DFT results

PBEsol predicts that trigonal Al6P2AsSb3 (P3m1) has an elastic constant C33 of 129.0 GPa, an elastic constant C44 of 29.40 GPa, a Poisson's ratio (Voigt–Reuss–Hill average) of 0.274, a theoretical Vickers hardness (Hv, empirical model) of 5.177 GPa, a longitudinal wave velocity of the polycrystalline aggregate of 5.474 km s⁻¹ and an isotropic aggregate VS of 3.055 km s⁻¹. r2SCAN+rVV10+SOC gives tetragonal HfSc4Mg3 (P4/mmm) a formation enthalpy of -0.03 eV per atom. rev-vdW-DF2 gives tetragonal CuCaO2 (P4/mmm) (uniaxial strain ∥ [100]: -2%) (remark: without LO-TO splitting) an ω_max(Γ) of 649 cm⁻¹. Experiment gives CuCaO2 (infinite-layer, P4/mmm) a highest zone-centre phonon of 573 cm⁻¹ (film, 300 K, infrared reflectivity). rev-vdW-DF2 gives tetragonal PdLaGeO (P4/nmm) a calculated electronic band gap of 0.00 eV. PBEsol gives monoclinic MgH4O2Br2 (C2/m) an εs of 5.3. PBEsol+U gives hexagonal MgBaOS (P6_3mc) a conduction-band effective mass of 0.30 m₀. SG4 gives orthorhombic AlZnY2 (Immm) a mean atomic volume of 22.5 Å^3/atom. PET-MAD-S 1.6 (machine-learned potential) predicts that hexagonal GaAgHf4N2 (P-6m2) has a K0 of 146 GPa. r2SCAN gives BeCN2 (I-4m2) (remark: without LO-TO splitting) an ω_max(Γ) of 2184 cm⁻¹. r2SCAN predicts that InGa3Al3N7 (R3m) has a theoretical density of 5.174 g/cm3, a ⟨dNN⟩ of 1.923 angstrom, a lattice constant a of 3.186 angstrom, a cell length c of 55.08 angstrom and an avg. NN distance at the N site (4 neighbors) of 1.959 angstrom. PBEsol predicts that α-LiFeO2-type InLiO2 (remark: without LO-TO splitting) has an ω_max(Γ) of 544 cm⁻¹. MACE-MPA-0+D3(BJ) (machine-learned potential) predicts that cubic TiPbF6 (Fm-3m) (uniaxial strain ∥ [001]: +3%, transverse dimensions constant) has an energy difference ΔE with respect to the unstrained lattice of 6.134 meV/atom and a uniaxial normal stress (compression negative) of 2.833 GPa.